1. AuGaAl (space group I-4m2, tetragonal), Li(Ga) defect, (001)-oriented, in-plane biaxial strain of +4.5%, 1 of 8 sites doped: PBEsol lattice constant a 4.450 Å, lattice constant c 5.675 Å, mean distance from the doped site to its 10 nearest neighbours 2.869 Å, change in volume per atom -0.249 %
2. SnGeS2Se2 (space group Pm), sheet, 2 layers: PBE+D3(BJ) (remark: doubtful) ionization potential 6.2 eV
3. BiSb3SeTe5 (space group Cm, monoclinic), neutral H(i) defect, 30-atom supercell, referenced to the pure elements: revPBE+D3(BJ) (remark: doubtful: it includes the strain energy of another functional's geometry) formation energy 1.1 eV
4. tetragonal PtS: revTPSS volume 19 Å³/atom [expt.: volume = 18.36 Å³/atom (diffraction)]
5. zinc-blende AlAs (1 1 0) surface, d_slab = 6.1 Å: PBEsol+D3 ionization potential 5.3 eV [expt.: AlAs (F-43m): ionisation energy = 6 eV]
6. NiCu2 (1 1 0) surface (space group Immm, orthorhombic), d_slab = 10.2 Å: EAM (force field) surface energy 2.3 J/m2
7. NbWSe4 (space group Cm, monoclinic), sheet, 2-layer slab: LDA work function 5.7 eV
8. Pt2Mo-type VNi2 (space group Immm): PW91 density of states within about 0.2 eV of the Fermi level 0.844 states/eV per atom, mean Fermi velocity 3.528 10⁵ m/s
9. Fe2SbAsS2 (0 1 0) surface (space group P-1, triclinic), d_slab = 10.8 Å: PET-OMat-S (machine-learned potential) surface energy 0.9 J/m2
10. Mg16ScAl12 (space group I-43m, cubic), Sn(Mg) defect (16-fold site), 1-in-16 replacement: r²SCAN density of states within about 0.4 eV of the Fermi level 0.377 states/eV per atom
11. La3Al11 (space group C2/m, monoclinic), neutral V(Al) defect (12-fold site), 28-atom supercell: r²SCAN mean outward shift of the defect site's first shell of neighbours 0.003 Å, largest shift of a host atom 0.082 Å
12. hcp Ru (11-20) surface (space group P63/mmc, hexagonal), d_slab = 9.5 Å: PBE surface energy 3.4 J/m2